Computed values

Al₂Sr₂Si₂PN₅ in P1, #1 / DFT (PBEsol) (remark: doubtful) / average electron effective mass 0.72 m₀
ZrS₂ in C2/m, #12 / PET-MAD-S 1.6+D3(BJ) (machine-learned potential) / maximum zone-centre vibrational frequency of the computational cell 352.5 1/cm
AuZn5 in P-62m / DFT (r2SCAN) / mean atomic volume 14.5 Å3/atom
FeB in P-6m2, +1.5% biaxial strain in the (11-20) plane / hybrid DFT (HSE06) (remark: without LO-TO splitting) / highest-frequency Γ mode without LO–TO splitting 619 1/cm
Zn₂Sr₂O₂SeTe in P3m1, #156 / WC (remark: doubtful: it includes the strain energy of another functional's geometry) / enthalpy of formation -1.74 eV/atom
WOCl4 in P-1 / r2SCAN+D3(BJ)-ATM / enthalpy of formation -1.39 eV/atom; vs measured: WOCl4 (I4): formation enthalpy -671.1 kJ/mol (298.15 K)
ZrK₂F₆ in P3̄1m, #162 / hybrid DFT (HSE06) / mean atomic volume 18.6 Å3/atom; vs measured: ZrK2F6 (Cmcm): volume 14.46 Å³/atom (diffraction)
TiNb5Sb2 in P-4m2 / DFT (PBEsol) / mean atomic volume 17.8 Å3/atom
CaAlLaGa in F-43m / PET-OMat-S (machine-learned potential) (remark: without LO-TO splitting) / highest-frequency Γ mode without LO–TO splitting 200 1/cm
MnAuS₂ in R3̄m, #166, lattice fixed to that of AuCoS₂ / hybrid DFT (HSE06) / net spin moment 0.50 μB/atom
Y₅C in R3̄m, #166, lattice fixed to that of La₅C / rVV10 / lowest zone-center optical phonon frequency (negative if imaginary) 22.48 1/cm
SrNa₂AsF in P4/mmm, #123 / DFT (PBEsol) (remark: doubtful: two programs disagree under PBEsol) / harmonic mean of the directional hole effective masses 0.315 m₀
MgNa₂Ba in Fm3̄m, #225 / vdW-DF3-opt2 / enthalpy of formation 0.05 eV/atom
Rh₂Mo₃W₃ in P4̄m2, #115 / DFT (PBEsol) / enthalpy of formation 0.09 eV/atom
cubic AlAs, -2% (111) biaxial strain / r2SCAN+D4 (remark: without LO-TO splitting) / highest-frequency Γ mode without LO–TO splitting 376 1/cm; vs measured: unstrained AlAs (zinc blende, F-43m): highest zone-centre phonon 363 cm⁻¹ (Raman)
AuBr3 in P-1 / DD-RSH-CAM / theoretical bandgap energy 2.12 eV
MgBa₂O₃ in Immm, #71 / SevenNet-0 (machine-learned potential) / lowest zone-center optical phonon frequency (negative if imaginary) -243.1 1/cm
AlMnV in I4mm, #107 / hybrid DFT (HSE06) / DOS within ~0.2 eV of EF 0.604 states/eV per atom / average band velocity magnitude at EF 3.960 10⁵ m/s
wolframite-type MgMoO4 in P2/c, -3.6% biaxial strain in the (001) plane / WC / theoretical bandgap energy 2.49 eV; vs measured: MgMoO4 (C2/m): optical gap 4.97 eV (the energy at which the edge's Urbach tails converge, from 100 to 500 K, by optical absorption, on a single crystal)
GaPdZrLi in I4̄m2, #119 / evGW0@r2SCAN / theoretical bandgap energy 1.21 eV
NaHI2 in I4/mcm / DFT (r2SCAN) / low-frequency dielectric constant 26.7
NbTaSi₂C₄ in P3m1, #156, under biaxial strain of -4.5% in the (101̄0) plane, other dimensions fixed / hybrid DFT (HSE06) / total energy per atom referenced to zero strain 88.14 meV atom⁻¹ / mean in-plane normal stress in the tension-positive convention -28.37 GPa
Be₂CaAs₂ in P3̄m1, #164 / PET-MAD-S 1.6 (machine-learned potential) / enthalpy of formation -0.76 eV/atom
GeSn₉ in R3m, #160, -1.5% (0001) biaxial strain / DFT (r2SCAN) / DOS within ~0.2 eV of EF 0.048 states/eV per atom / total energy per atom referenced to zero strain 4.870 meV atom⁻¹ / mean in-plane normal stress in the tension-positive convention -1.561 GPa
SrAgZnSi2 in I-4m2 / HSE12s / theoretical bandgap energy 0.00 eV
CaPb2SnTe4 in P4/mmm, -2.4% biaxial strain in the (001) plane / DFT (r2SCAN) / a-axis length 4.456 angstrom / length of lattice vector c 13.05 angstrom / crystal density 6.947 g/cc / average distance from each atom to its closest neighbor 3.151 angstrom / shortest center-to-vertex distance in the Ca coordination polyhedron 3.151 angstrom / distance from calcium to the furthest atom in its first coordination sphere 3.273 angstrom
RuB₂ in Pmmn, #59, -1% (100) biaxial strain / DFT (r2SCAN) / distance from boron to the furthest atom in its first coordination sphere 1.875 angstrom / strain along the (100) plane normal 0.765 %
PdRuF6 in R-3, +0.5% biaxial strain in the (0001) plane / DFT (r2SCAN) / a-axis length 5.056 angstrom / length of lattice vector c 14.12 angstrom / crystal density 5.123 g/cc / average distance from each atom to its closest neighbor 1.955 angstrom / shortest center-to-vertex distance in the Pd coordination polyhedron 2.158 angstrom / distance from palladium to the furthest atom in its first coordination sphere 2.158 angstrom
CdHOBr in P6₃mc, #186 / hybrid DFT (HSE06) / mean atomic volume 16.9 Å3/atom
Sn₂ZrS₅Se in P3m1, #156 / rVV10 / lowest zone-center optical phonon frequency (negative if imaginary) 23.12 1/cm
AlGaPSb in Pmm2, #25 / DFT (PBEsol) (remark: doubtful: the gap is so narrow that the bands may be inverted) / average electron effective mass 0.15 m₀
Y6InAgZn4 in I4/mmm / DFT (PBEsol) / mean atomic volume 22.7 Å3/atom